Q: What does r²SCAN give for ordered K0.5Na0.5Sr0.5Ca0.5I3 (R3, rhombohedral)?
A: The V/N is 43.9 Å³/atom.

Q: What does r²SCAN give for stannite Cu2CdSiTe4?
A: The V/N is 28.0 Å³/atom.

In the lab, Ag3Sn (Pmmn) shows a volume of 18.49 Å³/atom (diffraction).
Task: estimate the HSE result for ε-Ag3Sn.
Answer: V/N 19.1 Å³/atom

Q: What does r²SCAN give for LaInS2 (R-3m, rhombohedral)?
A: The V/N is 29.0 Å³/atom.

Task: estimate the GGA-PBEsol result for SrMnIrAs2 (F222, orthorhombic) (ε_[001] = -0.8%, uniaxial).
Answer: V/N 19.2 Å³/atom

Q: What does GGA-PBEsol give for CsHfBr3 (P6_3/mmc, hexagonal)?
A: The V/N is 31.2 Å³/atom.

Q: What does r²SCAN give for Ru2O3 (Cmcm, orthorhombic)?
A: The V/N is 10.5 Å³/atom.

Q: What does GGA-PBEsol give for In4CuO7 (C2/m) (at 4 GPa)?
A: The V/N is 13.0 Å³/atom.

Task: estimate the GGA-PBEsol result for Zn4O3S (I-42m) (+0.8% uniaxial strain along [110]).
Answer: V/N 13.4 Å³/atom

Measurements on LaAlO3 (Pm-3m) find a volume of 11.08 Å³/atom (diffraction).
Q: What does GGA-PBEsol give for cubic LaAlO3 (Pm-3m, cubic)?
A: The V/N is 10.7 Å³/atom.

Q: What does r²SCAN give for NiCuAl (Imma, orthorhombic) (at 6 GPa)?
A: The V/N is 11.9 Å³/atom.

Q: What does r²SCAN give for Pb4Sn3Te7 (R3m)?
A: The V/N is 33.8 Å³/atom.

Q: What does PET-OMat-S (machine-learned potential) give for Ag2CuIn4 (C2/m, monoclinic) (at 2 GPa)?
A: The V/N is 21.4 Å³/atom.

Q: What does r²SCAN give for Co5NiCu (I4mm, tetragonal)?
A: The V/N is 10.9 Å³/atom.

Task: estimate the GGA-PBEsol result for CuPTe3 (P4_2/mnm, tetragonal) (biaxially strained by -2.25% in the (001) plane).
Answer: V/N 25.9 Å³/atom

Task: estimate the HSE result for Ga2TaSbO8 (Cmmm, orthorhombic).
Answer: V/N 10.8 Å³/atom

As measured, unstrained Lu (P63/mmc) has a volume of 29.69 Å³/atom (diffraction).
Task: estimate the vdW-DF2 result for Lu (P6_3/mmc, hexagonal) (ε_[11-20] = +0.75%, uniaxial).
Answer: V/N 30.2 Å³/atom

Task: estimate the MACE-MPA-0 (machine-learned potential) result for NaAlSnPbO6 (R3, rhombohedral).
Answer: V/N 12.3 Å³/atom

Task: estimate the EAM (force field) result for Ti2FePd9 (P4/mmm).
Answer: V/N 15.1 Å³/atom

Task: estimate the PET-OMat-S (machine-learned potential) result for MnNiZn6 (I4/mmm, tetragonal) (at 12 GPa) (remark: doubtful).
Answer: V/N 12.2 Å³/atom

Q: What does GGA-PBEsol give for YP5 (P2_1/m, monoclinic) (ε_[100] = +2%, uniaxial)?
A: The V/N is 19.8 Å³/atom.

In the lab, C4H2N10O7 (Pc) at ambient pressure shows a volume of 10.80 Å³/atom (173 K, diffraction).
Q: What does r²SCAN+D3(BJ) give for C4H2N10O7 (Pc, monoclinic) (at 1.5 GPa)?
A: The V/N is 9.9 Å³/atom.

Q: What does r²SCAN give for Mg2ScWO6 (R3)?
A: The V/N is 10.9 Å³/atom.

Task: estimate the SevenNet-l3i5 (machine-learned potential) result for SrCuSe2 (Cmcm, orthorhombic).
Answer: V/N 26.8 Å³/atom

Task: estimate the PET-OMAD-S (machine-learned potential) result for CdZrO3 (Pnma, orthorhombic) (at 10 GPa).
Answer: V/N 11.9 Å³/atom

Task: estimate the MACE-MPA-0 (machine-learned potential) result for 4H-GeC (P6_3mc, hexagonal).
Answer: V/N 12.4 Å³/atom

Q: What does SCAN+rVV10 give for B3AlN3As (Pmm2, orthorhombic)?
A: The V/N is 9.9 Å³/atom.

Task: estimate the r²SCAN result for LuNbCo4 (F-43m, cubic).
Answer: V/N 13.1 Å³/atom

Task: estimate the MACE-MPA-0 (machine-learned potential) result for Nb3Ru4In (R-3m, rhombohedral) (biaxially strained by +0.75% in the (0001) plane).
Answer: V/N 16.3 Å³/atom

Task: estimate the GGA-PBEsol result for Sc4Mn2Fe2Si3Ge (Pm).
Answer: V/N 14.8 Å³/atom

Task: estimate the GGA-PBEsol result for Nb6MoMn (Cmmm, orthorhombic).
Answer: V/N 16.3 Å³/atom

Task: estimate the EAM (force field) result for TaMoCo4Al2 (P4/mmm, tetragonal).
Answer: V/N 13.7 Å³/atom